## ordered Ga0.5Al0.5As [Cm], -0.8% uniaxial strain along [100]
LDA results
electron band mass: 0.06 m0

## Gd2EuSe4 [I-42d]
PBE+U results
a: 8.944 angstrom
cell length c: 8.903 angstrom

## Ga2In2Se3Te [P3m1], -2.4% biaxial strain in the (0001) plane, other dimensions held
PET-MAD-S 1.6+D3(BJ) (machine-learned potential) results
energy relative to the unstrained structure: 10.60 meV atom⁻¹
average in-plane stress (tensile positive): -2.625 GPa

## Cu [Fm-3m]
PBEsol results
a: 3.566 angstrom
crystallographic density D_x: 9.307 g/cm³
average nearest-neighbor distance ⟨d_NN⟩: 2.522 angstrom
lab value: a = 3.61 Å (cubic), density = 8.96 g/cm³ (fc cubic, 293 K)

## rock salt LiCl [Fm-3m], +2% biaxial strain in the (110) plane
PBE0 results
calculated direct band gap: 8.433 eV
lab value: unstrained LiCl (Fm-3m): optical gap = 8.6 eV (lowest absorption peak)

## InSc5N6 [P2/m]
r2SCAN results
electron band mass: 0.31 m0

## LiInH2F2 [R3m], at 8 GPa
AM05 results
mean atomic volume: 9.9 Å³/atom

## NbYBa2O6 [Fm-3m]
GW (G₀W₀@PBEsol) results
calculated direct band gap: 4.573 eV
lab value: band gap = 3.8 eV (powder, diffuse reflectance)

## InC [P63mc]
LDA results
remark: without LO-TO splitting
highest-frequency Γ mode without LO–TO splitting: 583 cm⁻¹

## Al3P2As [P3m1], +0.8% biaxial strain in the (0001) plane
PBE results
strain perpendicular to the (0001) plane: -0.397 %

## w-BN, +3% biaxial strain in the (0001) plane
PBEsol results
a: 2.618 angstrom
cell length c: 4.191 angstrom
crystallographic density D_x: 3.312 g/cm³
average nearest-neighbor distance ⟨d_NN⟩: 1.572 angstrom
minimum first-shell distance around N: 1.572 angstrom
maximum distance from N to its first-shell neighbors: 1.600 angstrom
lab value: unstrained BN (w-BN, P63mc): a = 2.55, c = 4.213 Å (298 K, X-ray structural analysis); unstrained BN (wurtzite, P63mc): density = 3.47 g/cm³ (calculated from X-ray data)

## Li4NH [I41/a], +1% biaxial strain in the (100) plane
PBE0@PBE results
calculated direct band gap: 4.056 eV

## ordered InSb0.75P0.25 [P-43m], +0.75% uniaxial strain along [110]
B3LYP+D3(BJ)-ATM results
calculated E_gap: 0.69 eV

## ordered Na0.5Li0.5Si [Imm2]
MACE-MPA-0 (machine-learned potential) results
remark: doubtful: it relaxed to a cell whose proportions differ from the given one's by over 8%
E_f: 0.29 eV per atom

## Sn2Cr4CN [P-3m1]
WC results
mean atomic volume: 12.7 Å³/atom

## In3Sc2YN6 [C2/m]
PBEsol results
a: 10.37 angstrom
b lattice parameter: 4.633 angstrom
cell length c: 6.549 angstrom
crystallographic density D_x: 6.770 g/cm³
average nearest-neighbor distance ⟨d_NN⟩: 2.258 angstrom
∠(a, c) of the conventional cell: 108.8 °

## Ga2NP [P3m1], +1.5% biaxial strain in the (0001) plane
PBE results
mean atomic volume: 16.5 Å³/atom

## MoSeTe [P-6m2], +3% shear strain between [11-20] and [0001]
rVV10 results
remark: without LO-TO splitting
highest-frequency Γ mode without LO–TO splitting: 316 cm⁻¹

## AlRuTi2 [P4/mmm]
MACE-MPA-0 (machine-learned potential) results
E_f: -0.51 eV per atom

## TiSnSe4, sheet
PBEsol results
E_vac − E_F: 5.83 eV

## wurtzite AlN [P63mc], +1.2% uniaxial strain along [11-20]
PBE results
remark: without LO-TO splitting
highest-frequency Γ mode without LO–TO splitting: 704 cm⁻¹
lab value: AlN (F-43m): highest zone-centre phonon = 646 cm⁻¹ (film, infrared spectroscopic ellipsometry)

## TaO2F [P4/mmm]
PBEsol results
mean atomic volume: 15.2 Å³/atom

## orthorhombic NaTaO3 [Pnma], -2% uniaxial strain along [001]
PBE results
a: 5.618 angstrom
b lattice parameter: 7.867 angstrom
cell length c: 5.417 angstrom
crystallographic density D_x: 6.989 g/cm³
average nearest-neighbor distance ⟨d_NN⟩: 2.073 angstrom
minimum first-shell distance around Ta: 1.990 angstrom
lab value: NaTaO3 (perovskite, slightly distorted cubic, Pnma): a = 3.88 Å (298 K, pseudocubic cell, on the paper's own axes); unstrained NaTaO3 (perovskite type, Pnma): density = 7.119 g/cm³ (X-ray cell volume)

## SnNiAg2 [P4/nmm], +2% biaxial strain in the (110) plane
PBEsol results
mean atomic volume: 16.4 Å³/atom